With MACE-MPA-0 (machine-learned potential), we obtain for MnCoNi<sub>2</sub> in Pmmm (-0.75% biaxial strain in the (001) plane) a cell volume per atom of 11.3 Å³ per atom.
Calculations on CdMg<sub>2</sub>ZnS<sub>4</sub> in P3m1 (P3m1 order with 10% unlike pairs) with DFT (r2SCAN) yield a heat of formation of -1.25 eV per atom.
Calculations on PF<sub>3</sub> (phosphorus(III) fluoride) in P6<sub>3</sub> with rev-vdW-DF2 yield a calculated band gap E<sub>g</sub> of 5.67 eV.
With HSE06+D3, we obtain for C<sub>16</sub>H<sub>12</sub>N<sub>8</sub>Se<sub>2</sub> in P-1 a mass density of 1.912 g/cc, an avg. NN distance r<sub>NN</sub> of 1.193 Å, a unit cell dimension a of 5.590 Å, a unit-cell edge length b of 7.806 Å, a lattice constant c of 9.837 Å and a mean Se-site bond distance (CN = 2) of 1.871 Å.
With mTASK, we obtain for B<sub>7</sub>As<sub>3</sub>Sb<sub>4</sub> in R3 a m<sub>e</sub>* of 0.27 m₀.
Calculations on Mg<sub>2</sub>InBi<sub>5</sub> in I4/mmm with DFT (r2SCAN) (remark: doubtful: it relaxed to a cell whose proportions differ from the given one's by over 8%) yield a bulk modulus B<sub>0</sub> of 48 GPa.
With DFT-PBEsol, we obtain for Mn<sub>2</sub>Pt<sub>2</sub>Ni<sub>7</sub> in C2/m a net magnetization of 1.00 Bohr magnetons per atom.
Calculations on Heusler VRu<sub>2</sub>Ga with DFT (r2SCAN) yield a unit cell dimension a of 5.980 Å, a mass density of 10.03 g/cc and an avg. NN distance r<sub>NN</sub> of 2.589 Å. In experiments on VRu2Ga (Fm-3m), a = 5.994 Å (powder X-ray diffraction).
Calculations on Hf<sub>3</sub>NbC<sub>2</sub>Si<sub>2</sub> in P-3m1 (P-3m1 order with 17% unlike pairs) with DFT (r2SCAN) yield an optical reflectivity at a wavelength of 589 nm of 47.75 %, a real refractive index (589 nm) of 3.394, an Im(ñ) at 589 nm of 2.583, a real refractive index (193 nm) of 2.071 and an Im(ñ) at 193 nm of 2.007.
Calculations on Nb<sub>4</sub>WCr<sub>3</sub>N<sub>4</sub> in Amm2 with DFT (r2SCAN) yield a longest N–X distance (X = first-shell neighbor) of 2.344 Å.
With DFT (r2SCAN), we obtain for YHf<sub>2</sub>Al<sub>4</sub> in I4/mmm a cell volume per atom of 20.1 Å³ per atom.
With WC, we obtain for MnRhCoSi in F-43m (-1% biaxial strain in the (001) plane) a net magnetization of 1.25 Bohr magnetons per atom.
With PET-OMat-S (machine-learned potential), we obtain for CaAg2GeS3Se in P21 a bulk modulus B<sub>0</sub> of 33 GPa.
Calculations on Rb<sub>2</sub>Pb<sub>2</sub>PAs in P3m1 with DFT (r2SCAN) yield a wavenumber of the lowest-lying optical phonon at the Brillouin zone centre (negative if imaginary) of 29.47 cm^-1.
Calculations on D022 VAl3 in I4/mmm with DFT-PBEsol yield a Debye temperature (elastic) of 707.6 K.
With hybrid DFT (HSE06), we obtain for C15 LaFe<sub>2</sub> in Fd-3m a near-Fermi-level density of states (DOS, window half-width ≈ 0.2 eV) of 0.417 states/eV per atom, a spin polarization P close to the Fermi level of -35.80 % and a highest spin moment of any atom of 3.186 Bohr magnetons.